Benchmark for UPtAl (P-62m)

### Lattice constant c
| source | value | notes |
|---|---|---|
| PBEsol | 4.143 Å | calculated |
| lab | 4.124 Å | 295 K |

### Band gap
| source | value | notes |
|---|---|---|
| HSE06 | 0.00 eV | calculated |
| LDA | 0.00 eV | calculated |
| r2SCAN | 0.00 eV | calculated |
| PBEsol | 0.00 eV | calculated |
| PBEsol+SOC | 0.00 eV | calculated |
| lab | 0 eV | a metal, no gap |

### Net moment
| source | value | notes |
|---|---|---|
| PBEsol | 0.665 μB/atom | calculated |
| HSE06 | 0.781 μB/atom | calculated |
| PBEsol+SOC | 0.548 μB/atom | calculated |
| LDA | 0.641 μB/atom | calculated |
| r2SCAN | 0 μB/atom | calculated |
| lab | 0.46 μB | saturation moment per atom, magnetisation along the easy c axis |

### Lattice constant a
| source | value | notes |
|---|---|---|
| PBEsol | 6.865 Å | calculated |
| lab | 7.017 Å | 295 K |
| lab | 7.012 Å | - |